[DFT (PBEsol)] Ti₂InC [#194], at 7.5 GPa: electrical resistivity at 300 K = 10 uOhm cm [lab value: Ti2InC (P63/mmc) at ambient pressure: resistivity = 20 μΩ cm (polycrystal, 295 K)]
[DFT (PBEsol)] ordered PtTe₀.₅S₀.₅ [#69]: VRH shear modulus G = 17.42 GPa, isotropic Young's modulus in the Voigt–Reuss–Hill (VRH) scheme = 49.42 GPa, maximum zone-centre vibrational frequency of the computational cell = 338.9 cm^-1, ν (Hill average) = 0.419, v_L (polycrystal) = 3.459 km/s, aggregate shear-wave velocity V_S = 1.293 km/s
[revPBE] hcp hafnium [#194], +3% shear strain between [0001] and [11-20]: computed band gap = 0.0 eV [lab value: unstrained Hf (P63/mmc): band gap = 0 eV (a metal, no gap)]
[DFT (PBEsol)] WMoCSi [P3m1]: elastic constant C13 = 196.2 GPa, elastic constant C33 = 566.2 GPa, elastic constant C44 = 224.5 GPa, isotropically averaged Drude plasma energy = 3.985 eV, unscreened plasma energy in the basal plane = 3.541 eV, unscreened plasma frequency along c = 4.749 eV